DFT results

hcp Zn, +3% (11-20) biaxial strain by PW91 => theoretical Eg 0.00 eV; vs measured: unstrained Zn (P63/mmc): band gap 0 eV (a metal, no gap)
cristobalite-type BPO4 in I-4, +0.5% biaxial strain in the (001) plane by HSE06@PBE => theoretical Eg 9.55 eV
antifluorite Na2S, under 8 GPa by GW (G₀W₀@PBE) => theoretical Eg 5.02 eV
ordered HgSe0.75S0.25 in P-43m, no. 215 by WC => theoretical Eg 0.00 eV
zinc-blende ZnS, +0.8% (001) biaxial strain by DFT-PBEsol => theoretical Eg 2.03 eV; vs measured: unstrained ZnS (zincblende, F-43m): band gap 3.66 eV (300 K, direct)
zinc-blende GaP in F-43m, -1% biaxial strain in the (111) plane by DFT-HSE06 => theoretical Eg 2.20 eV; vs measured: unstrained GaP (zincblende, F-43m): band gap 2.25 eV (300 K)
TaHfC2 in R-3m, no. 166, fixed TaNbC2 cell by LDA (VWN) => theoretical Eg 0.00 eV
ordered Na0.5Li0.5NbO3 in R3, no. 146 by DFT-PBE => theoretical Eg 4.03 eV
Ti3SiCN3 in P4mm, no. 99 by r²SCAN+SOC => theoretical Eg 0.00 eV
LiMg in P-6m2 by DFT-r2SCAN => theoretical Eg 0.00 eV
orthorhombic BaCl2 in Pnma, no. 62 by DFT (LDA) => theoretical Eg 4.63 eV
Na2Te in Fm-3m, no. 225 by GW (G₀W₀@PBEsol) => theoretical Eg 3.42 eV
In2AlPAs2 in I-4m2, no. 119 by DFT-PBEsol => theoretical Eg 0.60 eV
antifluorite Mg2Si, under uniaxial strain of +1.5% in the [001] direction by LAK => theoretical Eg 0.76 eV; vs measured: unstrained Mg2Si (Fm-3m): band gap 0.78 eV (optical indirect gap)
CaGeO3 in R-3c, no. 167 by PBE+D3(BJ) => theoretical Eg 2.75 eV
wurtzite AlN in P6_3mc, no. 186, under 5 GPa by GW (G₀W₀@PBE) => theoretical Eg 6.03 eV; vs measured: AlN (wurtzite, P63mc) at ambient pressure: band gap 6.1 eV (0 K)
InAl2As2Sb in I-4m2, on the lattice of GaAl2As2Sb by DFT-r2SCAN => theoretical Eg 1.31 eV
α-quartz SiO2 by HSE06@PBE => theoretical Eg 7.67 eV; vs measured: band gap 9.0 eV (quartz, approximate)
Cu2ScGaO4 in R-3m, no. 166, superlattice, 1/1 stacking by PBE0 => theoretical Eg 3.25 eV
cubic ZnSe by MS2 => theoretical Eg 1.72 eV; vs measured: band gap 2.67 eV (300 K, direct)
cubic KTaO3 by DFT-PBE => theoretical Eg 2.11 eV; vs measured: band gap 3.6 eV (powder, diffuse reflectance absorption spectroscopy)
antifluorite Na2Se, under 1 GPa by HSE06@PBE => theoretical Eg 3.08 eV
tetragonal SrC2 in I4/mmm, +2% uniaxial strain along [110], other dimensions held by PBE0@PBE => theoretical Eg 3.73 eV
CdHgSe2 in R3m by DFT-HSE06 => theoretical Eg 0.25 eV